Calculated properties

crystal	symmetry	system	method	remark	result	measured
Nb3BN	R-3	-	r2SCAN meta-GGA	-	magnetic moment 0.0 μB per atom	-
LuScSe2	P4/mmm, no. 123	-	DFT (PBEsol)	-	magnetic moment 0.0 μB per atom	-
B2O3NH3	P1, no. 1	-	r2SCAN meta-GGA	-	magnetic moment 0.0 μB per atom	-
CdSn2GeSe4	R3m, no. 160	-	r2SCAN meta-GGA	-	formation energy -0.4 eV per atom	-
Zn(IO3)2	P21	-	r2SCAN+rVV10	-	density 5.38 g/cm³; energy above competing phases -85 meV/atom; cohesive energy 3.09 eV/atom	Zn(IO3)2 (phase not stated): density = 5.064 g/cm³ (298 K)
KBaMn3GaAs4	P2	-	r2SCAN meta-GGA	the magnetic order is undecided	largest atomic moment 4.04 μB; magnetisation 0.25 T; lead of parallel spins over the best other order -341.6 meV per magnetic atom	-
K2MgGeO4	Pca21, no. 29	temperature: 300	Boltzmann equation in r2SCAN+rVV10	-	mean width of the phonons, as a share of their frequency, at 300 K by the Boltzmann equation in r2SCAN 8.80 %	-
ZrNb10N	P4/nmm	-	r2SCAN meta-GGA	-	bulk modulus 182 GPa	-
Sr3V2O8	R-3m	-	HSE06 hybrid DFT	-	computed least direct gap 5.58 eV; density 4.46 g/cm³; energy above competing phases -70 meV/atom	band gap = 3.45 eV (powder, 295 K, UV-visible diffuse reflectance)
Mg2Hg2Te3I2	P-3m1, no. 164	-	HSE06 hybrid DFT	without spin-orbit coupling	computed band gap 0.3 eV	-
Cu2Se	P-1, no. 2	-	r2SCAN+rVV10	-	volume 16 Å³ per atom	Cu2Se (F-43m): volume = 16.60 Å³/atom (diffraction)
MoOF3	Cm, no. 8	-	Boltzmann equation in r2SCAN+U+rVV10	without scattering by spins	lattice thermal conductivity in r2SCAN+U with dispersion forces at 300 K in the worst direction 1.34 W/(m K); ratio of the best direction's lattice thermal conductivity to the worst's at 300 K by the Boltzmann equation in r2SCAN+U 4.71; mean lattice thermal conductivity at 300 K by the Boltzmann equation in r2SCAN+U 4.49 W/(m K)	-
Sb3AsO6	P213, no. 198	-	HSE06 hybrid DFT	-	volume 27 Å³ per atom	-
Al2CN	P-3m1	-	r2SCAN meta-GGA	-	formation energy -0.4 eV per atom	-
GeSb2O5	Cmc21	-	a calculation of effective masses (r2SCAN on PBE0's structure, without spin-orbit coupling)	-	distance from the holes' edge to the other spin's 0.00 eV	-
BaFeN3	Cmcm, no. 63	-	r2SCAN meta-GGA	-	largest atomic moment 2.45 μB; magnetisation 0.00 T; lead of parallel spins over the best other order -416 meV per magnetic atom	-
LiCaPdAgSb2	R3m, no. 160	-	r2SCAN+rVV10	-	shear modulus 16 GPa; Young's modulus 45 GPa	-
InAlTe2	R3m, no. 160	-	an independent-particle absorption spectrum (r2SCAN+rVV10, shifted to HSE06's gap)	-	computed height of the onset of absorption above the band gap 0.99 eV; birefringence at 589 nm 0.017; refractive index at 589 nm 3.25	-
LiCu3HfTiO6	C2	-	HSE06 hybrid DFT	-	magnetic moment 0.0 μB per atom	-
C5A3 (Ca5Al6O14)	-	-	r2SCAN meta-GGA	-	density 3.06 g/cm³; energy above competing phases 0 meV/atom; cohesive energy 6.18 eV/atom	density = 3067 kg/m³ (X-ray density)
BaSrMgP2	Cmc21, no. 36	-	r2SCAN+rVV10	-	formation energy -1.2 eV per atom	-
Ge2SeS	R3m, no. 160	-	r2SCAN+rVV10	-	bulk modulus 40 GPa	-
CoPt3O6	P21/m, no. 11	elements: metals	r2SCAN meta-GGA	-	energy of the cheapest swap of two unlike atoms 0.06 eV	-
Ag3Zn3In	I4mm, no. 107	-	r2SCAN meta-GGA	-	formation energy 0.0 eV per atom	-